First-principles data

[SCAN] rutile MgF2 in P42/mnm, under -2.4% of biaxial strain in the (001) plane: calculated largest gap near EF = 8.239 eV, calculated energy separation between the highest filled and lowest empty states = 8.239 eV [measured: unstrained MgF2 (P42/mnm): band gap 12.2 eV]
[DFT-PBE] GeSb2Se4, sheet (remark: doubtful): conduction band minimum below the vacuum level = 4.74 eV
[DFT-PBE] ordered AlP0.5As0.5 in R3m, cadmium dopant on an aluminum site (next to 4 As), 1 in 16: substitution energy = 1.61 eV
[DFT-PBEsol] R8 Si, antimony at a substitutional site (site 2 of 2), 1 in 32 (remark: doubtful): substitution energy = 0.90 eV
[hybrid DFT (HSE06)] BN in P-6m2, two-dimensional structure, 3 layers: calculated smallest valence-to-conduction band gap at the same k-point = 5.899 eV [measured: BN (hexagonal layered, P63/mmc): smallest direct gap 6.36 eV (film, 300 K, photocurrent excitation spectroscopy)]
[rVV10] ordered MoS0.25Se0.75Te in P3m1, antimony dopant on a tellurium site (site 4 of 4), 1 in 12: calculated energy separation between the highest filled and lowest empty states = 0.000 eV
[DFT-PBE] CdZn3Se4 in P-43m: birefringence (ne − no) = 0.000
[hybrid DFT (HSE06)] GaAl3P3As in R3m, (11-20) surface, 9.7 Å film: ionization potential = 5.96 eV
[vdW-DF-C09] 2H-MoSe2, antimony dopant on a molybdenum site, 1 in 8 (remark: doubtful: it includes the strain energy of another functional's geometry): substitution energy = 4.69 eV
[DFT-PBEsol] Al3B5N8 in Cm, neutral boron vacancy defect (site 4 of 5), 32-atom cell, from the pure elements (remark: doubtful): defect formation enthalpy ΔHf = 7.20 eV
[DFT (LDA)] CSi3 in P3m1, (11-20) face, 11.8 Å film: calculated bandgap energy = 0.00 eV
[HSE06@PBE] HfGeSi2O8 in Pmm2, neutral antisite germanium on the silicon sublattice (site 2 of 4), 24-atom cell: calculated largest gap near EF = 4.628 eV, calculated energy separation between the highest filled and lowest empty states = 4.628 eV